* D019 Ti3Ga [P63/mmc]: hybrid DFT (HSE06) atomic volume 16.1 Å3/atom [experiment: volume 16.54 Å³/atom (diffraction)]
* Mn6N (manganese nitride) [P-31m], +0.8% (0001) biaxial strain: WC electronic density of states near the Fermi level (within about 0.2 eV) 1.081 states/eV per atom
* A15 elemental iron: hybrid DFT (HSE06) atomic volume 12.7 Å3/atom [experiment: Fe (Im-3m): volume 11.78 Å³/atom (diffraction)]
* 3C-aluminium nitride: DFT (r2SCAN) directionally averaged lattice thermal conductivity κL at 300 K 308.8 W m-1 K-1, average lattice thermal conductivity of the isotopically pure crystal at 300 K 309.3 W m-1 K-1 [experiment: AlN (P63mc): thermal conductivity 180 W/(m K) (substrate ceramic)]
* intermetallic VCu3 [I4/mmm], constrained to the VNi3 lattice: r²SCAN+rVV10 magnetization M 0.48 μB per atom
* Ga3AsSb2 [P3m1], at a pressure of 6 GPa: DFT-PBEsol electronic density of states near the Fermi level (within about 0.2 eV) 0.029 states/eV per atom
* SrGaB2O6 [R-3], -0.5% (0001) biaxial strain: DFT (r2SCAN) (remark: without LO-TO splitting) ω_max(Γ) 1244 cm⁻¹
* Sr2Al3Sn [R-3m]: DFT-PBEsol softest optical mode frequency at q = 0 (negative if unstable) 97.99 cm⁻¹, basal-plane ρe-ph at 300 K 27.14 μΩ-cm, phonon contribution to the c-axis resistivity at 300 K 24.62 μΩ-cm, λep 0.512, electron mean free path at 300 K 6.962 nm
* CaCdAsH [P63mc], uniaxially strained by +1.5% along [11-20]: r²SCAN+D3(BJ) computed bandgap energy 1.48 eV
* Cu4Zn2SiGeS8 [Pm]: DFT-PBEsol reciprocal of the direction-averaged inverse hole effective mass 0.492 m0, polycrystalline shear modulus in the Voigt-Reuss-Hill approximation 36.98 GPa, Young's modulus E in the Hill approximation 97.25 GPa, Hill-averaged Poisson ratio 0.315, polycrystalline longitudinal sound velocity 5.633 km s⁻¹
* fergusonite lutetium orthoniobate [C2/c], -1% (001) biaxial strain: DFT (r2SCAN) computed bandgap energy 4.03 eV
* Ba2LaTaO6 [I4/m]: PET-MAD-S 1.6 (machine-learned potential) atomic volume 16.1 Å3/atom